Simulation summary

With PBEsol, we obtain for InGaSc₅Sb₇ (R3m) a calculated band gap of 0.29 eV.
With HSE06, we obtain for PtCu₆Pb (P-6m2) a calculated band gap of 0.00 eV.
Calculations on Cu₂HgSnS₄ (I-42m) with HSE06 yield a calculated band gap of 0.74 eV. Experimentally, Cu2HgSnS4 (I-42m) has an optical gap of 0.9 eV (at an unstated temperature).
With BLYP, we obtain for YCoNi₃Sn₆ (Cm) (under biaxial strain of -3% in the (001) plane) a calculated band gap of 0.00 eV.
Calculations on Ga₇As₄Sb₃ (R3) with LDA yield a calculated band gap of 0.00 eV.
Calculations on Pb₂SSe (Pmn2₁) with revTPSS yield a calculated band gap of 0.42 eV. When PbS0.5Se0.5 (alloy, Fm-3m) is measured, the band gap is 0.33 eV (300 K).
Calculations on Ba₄Mg₄AlGa₃ (I4mm) (+1.5% [110] uniaxial strain, lateral dimensions fixed) with HSE06 yield a calculated band gap of 0.00 eV.
With HSE06, we obtain for Ag₃AsS₄ (Pmn2₁) a calculated band gap of 1.72 eV.